Calculated properties

SevenNet-l3i5 (machine-learned potential) gives a 2D slab of Al₃BN₄ (remark: doubtful: the cell and its end members may not have kept one structure) a mixing energy relative to isostructural BN and AlN sheets of 177.2 meV/atom. CHGNet 0.3.0+D3(BJ) (machine-learned potential) predicts that Zr₂SnPtS₈ [C2/m] has a cell volume per atom of 20.8 Å3/atom. rigid-ion Morse (force field) gives Si₃GeO₈ [C2] a shear modulus (VRH average) of 31.94 GPa and a polycrystalline Young's modulus (Hill) of 43.57 GPa. PBEsol gives Ge₃C [P4̄m2] a bulk modulus B0 of 104 GPa. rVV10 gives Te substituting for S (site 3 of 4) in NbMoS4 [Cm] (1 in 24) a substitutional energy of 1.22 eV. r2SCAN gives a neutral C-site vacancy (site 2 of 4) in VSi₃C₄ [P3m1] (32-atom simulation cell, with respect to the elemental phases) (remark: doubtful: it includes the strain energy of another functional's geometry) a formation energy E_f of 2.52 eV. PET-OMat-S (machine-learned potential) gives a neutral Al-on-W antisite in NbWAlC [P63mc] (32-atom cell, from the pure elements) a formation energy E_f of 0.69 eV. PBEsol predicts that nickel has a density of states within about 0.4 eV of the Fermi energy of 1.523 states/eV per atom, a spin polarisation in the vicinity of the Fermi level of -65.80 %, a maximum local spin moment of 0.635 μB, an orientationally averaged unscreened plasma frequency of 7.220 eV and a directionally averaged resistivity–mean free path product of 3.910 10⁻¹⁶ Ω m². In experiments on Ni (Fm-3m), the ordered moment is 0.6 μB (fcc, for Ni, 0 K, neutron diffraction) and the plasma energy is 4.88 eV (Drude fit by eye to infrared optical constants). In experiments on Ni (Fm-3m), the product of resistivity and mean free path is 18.3 10⁻¹⁶ Ω m² (film, 295 K, by Fuchs' model, Fuchs-Sondheimer fit of resistivity against thickness).